crystal	space group	case	theory	ionization potential (IP) [eV]	measured
PtCs2Cl4	P4/mmm, #123	(100) facet, a half-occupied layer of Cs termination above 2 Cl, from the bulk band edges	HSE	5.11	-
BiAgF4	I4_1/amd, #141	(101) facet, a half-occupied layer of F termination above Ag, from the bulk band edges	r²SCAN	6.44	-
C15H16AgN3O3S	P-1	(010) surface, ending in H (out of 3 H) over H, half a plane of C, C, 2 H, H, C, 2 H (out of 3 H) and C, from the bulk band edges	HSE	4.85	-
CdSb2	Pna2_1, #33	(010) facet, Sb termination above Cd, from the bulk band edges	HSE	5.36	-
CoCa4O6	R-3c, #167	(11-20) facet, 2 Ca termination above 2 O, from the bulk band edges	HSE	5.05	-
ordered Mg0.5Zn0.5Se	Pmc2_1, #26	(100) facet, ZnSe termination above MgSe, from the bulk band edges	HSE	6.82	-
KOH	P2_1/c, #14	(11-2) facet, H termination above O, from the bulk band edges	HSE	5.20	-
Sr3Ge2As4	P2_1/c, #14	(100) facet, Sr (out of SrGe) termination above a half-occupied layer of As, Ge, 2 Sr, Ge (out of SrGe) and As, from the bulk band edges	r2SCAN+rVV10	2.10	-
α-Si3N4	P31c	(11-20) surface, ending in half a plane of N over Si, from the bulk band edges	HSE	8.85	-
double perovskite NbYBa2O6	-	(100) facet, YNbO4 termination above O, from the bulk band edges	r²SCAN	5.47	-
LaF3	Pmmn, #59	(010) facet, a half-occupied layer of F termination above LaF, from the bulk band edges	HSE	9.79	LaF3 (P-3c1): ionisation energy = 11.7 eV (film, ultraviolet photoemission threshold)
half-Heusler CoTiAs	-	(111) facet, Ti termination above Co, from the bulk band edges	HSE	4.49	-
ZrAgYS4	Imma, #74	(011) facet, a half-occupied layer of Y termination above Ag, from the bulk band edges	HSE	4.58	-
B1 PbSe	-	(210) facet, a half-occupied layer of PbSe termination above PbSe, from the bulk band edges	r2SCAN+rVV10	4.52	-
Cu2Te2O5Cl2	P-4	(100) surface, ending in half a plane of O over Cl, from the bulk band edges	HSE	8.17	-
VTi2O5	C2/c, #15	(100) facet, O termination above Ti, from the bulk band edges	r2SCAN+U	4.56	-
CdZn3Se4	P-4m2	(001) surface, ending in half a plane of Zn over Se, Zn, Se and Zn, from the bulk band edges	HSE	5.98	-
angelellite (Fe4O11As2)	-	(001) facet, O termination above FeO, from the bulk band edges	HSE	7.63	-
MnW2Se2S4	Pc	(100) surface, ending in S over W, S and Se, from the bulk band edges	r2SCAN+rVV10	4.82	-
tuite (Ca3P2O8)	-	(10-11) facet, a half-occupied layer of Ca termination above Ca and O, from the bulk band edges	r²SCAN	5.49	-
LiSCN	Pnma, #62	(111) facet, S (out of LiS) termination above LiN, S, C, C and LiN, from the bulk band edges	HSE	6.50	-
ordered Cu2Hg0.6Zn0.4SnS4	C2, #5	(001) facet, a half-occupied layer of Hg termination above S, Cu, S, Sn and S, from the bulk band edges	r²SCAN	4.98	-
Ba2Ag2CoO2Se2	I4/mmm	(103) surface, ending in BaAg over OSe2, from the bulk band edges	r²SCAN	3.71	-
InBiO3	C2/c, #15	(11-1) facet, O termination above BiO2, from the bulk band edges	HSE	7.53	-
In4As3P	Pmm2	(010) surface, ending in InP over InAs, from the bulk band edges	HSE	5.31	-
SrAl4O7	Pmn21	(100) surface, ending in Al over 2 O, from the bulk band edges	r²SCAN	7.15	-
FeNbSb	F-43m, #216	(111) facet, Nb termination above Fe, from the bulk band edges	HSE	3.87	-
Sr2Ca2As2O	I4/mmm	(001) surface, ending in Sr over As, from the bulk band edges	r2SCAN+rVV10	3.16	-
ordered Mg0.4Cd0.6Te0.2S0.8	I-4m2, #119	(100) facet, Mg2Cd3TeS4 termination above Mg2Cd3TeS4, from the bulk band edges	HSE	5.72	-
Sc3YO6	Ia-3, #206	(111) facet, 3 O termination above 6 O, from the bulk band edges	HSE	7.14	-
CsSH	I4/m, #87	(110) facet, a half-occupied layer of Cs2S2 termination above H, from the bulk band edges	HSE	5.18	-
Sn3Mn2O8	C2/m, #12	(100) facet, Mn termination above 2 O, from the bulk band edges	HSE	5.69	-